Measurements on Ti2Pd3 (Cmcm) find a volume of 15.33 Å³/atom (diffraction). EAM (force field) predicts that Ti2Pd3 (Cmcm, no. 63) has a mean atomic volume of 16.3 Å³/atom.
Experimentally, H4FeO2Cl2 (C2/m) has a saturation moment per atom of 0.4722 μB (in a saturating field, 4 K, static-field magnetization). rSCAN gives rokühnite (H4FeO2Cl2) (remark: doubtful: it relaxed to a cell whose proportions differ from the given one's by over 8%) a total magnetic moment per atom of 0.44 μB per atom.